When ordered W$_{0.5}$Mo$_{0.5}$Te$_{2}$ (P$\bar{6}$m2, No. 187) is calculated with optB88-vdW, the elastic tensor component C$_{33}$ is 41.52 GPa, the elastic tensor component C$_{44}$ is 13.31 GPa and the ν$_{H}$ is 0.225.
We ran GGA-PBEsol on As$_{3}$InZn$_{4}$ (P4/mmm, No. 123) and found that its elastic tensor component C$_{33}$ is 72.00 GPa, its elastic tensor component C$_{44}$ is 7.33 GPa, its ν$_{H}$ is 0.363, its longitudinal sound velocity v$_{l}$ (polycrystalline) is 3.129 km s⁻¹, its transverse elastic wave velocity in the polycrystal is 1.451 km s⁻¹ and its elastic-constant Debye temperature T$_{D}$ is 178.5 K.
We ran GGA-PBE on ordered Sn$_{0.25}$Si$_{0.75}$ (P3m1, No. 156) (keeping the GeSi$_{3}$ lattice) and found that its elastic tensor component C$_{33}$ is 223.3 GPa and its elastic tensor component C$_{44}$ is 32.98 GPa.
When 2H-MoTe$_{2}$ is calculated with LDA, the elastic tensor component C$_{33}$ is 58.50 GPa, the elastic tensor component C$_{44}$ is 26.26 GPa and the ν$_{H}$ is 0.194. Measurements on it find a C33 of 54 GPa (Raman interlayer breathing mode frequencies) and a C44 of 25 GPa (Raman interlayer shear mode frequencies).
When ordered Cd$_{0.5}$Zn$_{0.5}$S$_{0.5}$Se$_{0.5}$ (P3m1, No. 156) is calculated with GGA-PBE, the elastic tensor component C$_{33}$ is 104.3 GPa, the elastic tensor component C$_{44}$ is 17.68 GPa, the ν$_{H}$ is 0.330, the longitudinal sound velocity v$_{l}$ (polycrystalline) is 4.044 km s⁻¹, the transverse elastic wave velocity in the polycrystal is 2.036 km s⁻¹ and the elastic-constant Debye temperature T$_{D}$ is 233.1 K.
When trigonal As$_{2}$Mg$_{3}$ is calculated with BLYP+D3(BJ), the elastic tensor component C$_{33}$ is 111.0 GPa, the elastic tensor component C$_{44}$ is 34.56 GPa, the ν$_{H}$ is 0.284, the longitudinal sound velocity v$_{l}$ (polycrystalline) is 5.410 km s⁻¹, the transverse elastic wave velocity in the polycrystal is 2.973 km s⁻¹ and the elastic-constant Debye temperature T$_{D}$ is 362.4 K.
When ordered MgSn$_{0.5}$Si$_{0.5}$O$_{3}$ (R3, No. 146) is calculated with GGA-PBE, the elastic tensor component C$_{33}$ is 248.2 GPa, the elastic tensor component C$_{44}$ is 70.48 GPa, the ν$_{H}$ is 0.260, the longitudinal sound velocity v$_{l}$ (polycrystalline) is 7.622 km s⁻¹, the transverse elastic wave velocity in the polycrystal is 4.341 km s⁻¹ and the elastic-constant Debye temperature T$_{D}$ is 660.1 K.
We ran GGA-PBEsol on ordered In$_{0.25}$Sc$_{0.5}$Al$_{0.25}$N (P$\bar{4}$m2, No. 115) and found that its elastic tensor component C$_{33}$ is 168.5 GPa, its elastic tensor component C$_{44}$ is 65.56 GPa, its ν$_{H}$ is 0.359, its longitudinal sound velocity v$_{l}$ (polycrystalline) is 7.018 km s⁻¹, its transverse elastic wave velocity in the polycrystal is 3.294 km s⁻¹ and its elastic-constant Debye temperature T$_{D}$ is 463.4 K.